Q: What does PBEsol give for trigonal Cd3MgO4 [P3m1, No. 156] (remark: without LO-TO splitting)?
A: The top optical phonon is 556 cm-1.

Q: What does r2SCAN give for tetragonal InGe [I-4m2, No. 119]?
A: The energy of formation is 0.2 eV/atom.

Q: What does rigid-ion Morse (force field) give for trigonal Mg4GeSiO8 [P3m1, No. 156] (+2.25% biaxial strain in the (10-10) plane, other dimensions held)?
A: The energy relative to the unstrained cell is 9.467 meV/atom and the mean in-plane stress, positive in tension is 5.705 GPa.

Task: estimate the PBEsol result for rhombohedral Sn3Ge3N8 [R-3m, No. 166] (+1.5% biaxial strain in the (0001) plane).
Answer: mean electron mass 0.11 m_e

Task: estimate the PBE result for BeNi [Pm-3m] (+1.6% biaxial strain in the (001) plane, other dimensions held).
Answer: density of states within about 0.2 eV of the Fermi level 0.497 states/eV per atom, mean Fermi velocity 4.502 10⁵ m/s, energy relative to the unstrained cell 5.185 meV/atom and mean in-plane stress, positive in tension 5.790 GPa

Q: What does r2SCAN give for monoclinic TiHfN2 [C2/m, No. 12]?
A: The mean distance from the Ti site to its 6 nearest neighbours is 2.186 Å.

Q: What does optB88-vdW give for trigonal Mo4S5Se3 [P3m1, No. 156] (remark: doubtful: it includes the strain energy of another functional's geometry)?
A: The energy of formation is -0.9 eV/atom.

Task: estimate the PBE result for WMoO6 [P21] (+3% uniaxial strain along [100]) (remark: doubtful).
Answer: mean electron mass 0.42 m_e

Task: estimate the PBEsol result for Ti2CGe MAX phase [P63/mmc] (+1% uniaxial strain along [0001]) (remark: doubtful).
Answer: density of states within about 0.2 eV of the Fermi level 0.391 states/eV per atom

Task: estimate the LDA result for delta-tungsten mononitride [P-6m2, No. 187] (+2.4% uniaxial strain along [1-100]).
Answer: density of states within about 0.2 eV of the Fermi level 0.492 states/eV per atom, mean Fermi velocity 7.217 10⁵ m/s and uniaxial stress, positive in tension 12.98 GPa

Q: What does PET-OMat-S (machine-learned potential) give for D019 SnTi3 (+3% shear strain between [11-20] and [0001])?
A: The energy relative to the unstrained cell is 1.241 meV/atom and the shear stress is 0.774 GPa.

Q: What does PW91 give for tetragonal SrLi4Se2Br2 [P4/mmm, No. 123]?
A: The hole mass (harmonic mean over directions) is 0.859 m_e.

Task: estimate the SevenNet-l3i5 (machine-learned potential) result for monoclinic gadolinium indate [C2/m, No. 12].
Answer: energy of formation -2.4 eV/atom

Q: What does SevenNet-l3i5 (machine-learned potential) give for orthorhombic SnTiPb2O6 [Pmm2, No. 25]?
A: The lowest optical phonon at the zone centre (negative if imaginary) is -64.93 cm⁻¹.

Q: What does PBEsol give for cubic AlAgLi2 [F-43m, No. 216]?
A: The bulk modulus is 56 GPa.

Q: What does PBEsol give for Ag2SiTe3 [Cc]?
A: The mean distance from the Si site to its 4 nearest neighbours is 2.561 Å.

Task: estimate the PBE result for monoclinic Sn2Cu2Au3Ag [Pm, No. 6].
Answer: shortest distance from Ag to its first shell of neighbours 2.725 Å and longest distance from Ag to its first shell of neighbours 3.078 Å

Q: What does PET-OMat-S (machine-learned potential) give for tetragonal TaTiSi2 [P4/mmm, No. 123] (remark: without LO-TO splitting)?
A: The top optical phonon is 376 cm-1.

Task: estimate the LDA result for rock-salt cesium fluoride.
Answer: mean electronic relative permittivity 2.538, long-wavelength refractive index (mean over directions) 1.593 and birefringence (extraordinary less ordinary index) 0.000
As measured, it has an electronic permittivity of 2.2 and a refractive index of 1.477 (cubic, single crystal, at 589 nm, 298 K).

Task: estimate the SCAN result for tetragonal IrLaSi3 [I4mm, No. 107] (remark: doubtful: it includes the strain energy of another functional's geometry).
Answer: energy of formation -0.9 eV/atom

Q: What does PBEsol give for pyrite palladium diselenide (-1% uniaxial strain along [111])?
A: The lattice constant a is 6.148 Å, the density is 7.558 g/cm³, the mean distance to the nearest neighbour is 2.491 Å, the shortest distance from Pd to its first shell of neighbours is 2.561 Å, the longest distance from Pd to its first shell of neighbours is 2.578 Å and the mean transverse strain is 0.369 %.
Experiment gives unstrained PdSe2 (distorted pyrite-type orthorhombic, Pbca) a density of 6.77 g/cm³.

Task: estimate the MS2 result for cubic AlTi3B [Pm-3m, No. 221].
Answer: volume 15 Å³/atom

Q: What does LDA give for WFe [Cmmm]?
A: The calculated band gap is 0.0 eV.

Q: What does PET-OMAD-S (machine-learned potential) give for hexagonal NbTaC2 [P-6m2, No. 187] (+1.2% biaxial strain in the (10-10) plane)?
A: The energy relative to the unstrained cell is 6.025 meV/atom and the mean in-plane stress, positive in tension is 7.066 GPa.

Task: estimate the PET-OMAD-S (machine-learned potential) result for orthorhombic WNbO4 [Cmmm, No. 65].
Answer: volume 11 Å³/atom

Q: What does LDA give for tetragonal LaOBiS2 [P4/nmm, No. 129]?
A: The calculated band gap is 0.8 eV.
Experiment gives it a band gap of 1.0 eV (tetragonal layered, CeOBiS2 type, powder, diffuse reflectance).

Q: What does r2SCAN give for Si7Ge3Sn4 [Imm2] (+0.5% uniaxial strain along [010])?
A: The lattice constant a is 4.077 Å, the lattice constant b is 4.131 Å, the lattice constant c is 40.81 Å, the density is 4.297 g/cm³, the mean distance to the nearest neighbour is 2.476 Å and the shortest distance from Ge to its first shell of neighbours is 2.440 Å.

Q: What does PBEsol give for hexagonal MoTiN2 [P63/mmc, No. 194] (at 16 GPa)?
A: The lattice constant a is 2.786 Å, the lattice constant c is 10.96 Å, the density is 7.751 g/cm³, the mean distance to the nearest neighbour is 2.101 Å, the shortest distance from Mo to its first shell of neighbours is 2.135 Å and the longest distance from Mo to its first shell of neighbours is 2.135 Å.

Q: What does PBE give for AgBr [F-43m] (+1.5% biaxial strain in the (001) plane, other dimensions held) (remark: without LO-TO splitting)?
A: The top optical phonon is 88 cm-1.
Experiment gives unstrained AgBr (Fm-3m) a highest zone-centre phonon of 85 cm⁻¹ (25 K, far-infrared reflection).

Q: What does PBEsol give for hexagonal SnGe [P63mc, No. 186]?
A: The energy of formation is 0.0 eV/atom.

Task: estimate the MACE-MPA-0 (machine-learned potential) result for monoclinic MnZnSeTe [Pm, No. 6].
Answer: bulk modulus 58 GPa

Q: What does PBEsol give for cubic lanthanum oxide?
A: The static permittivity is 17.
Experimentally, La2O3 (Ia-3) has a static permittivity of 17 (film, electrical measurement).